ScCu2Al (Fm-3m): theory against experiment

Lattice constant a: experiment: 6.199 Å | calculated: r2SCAN 6.164 Å; PBEsol 6.133 Å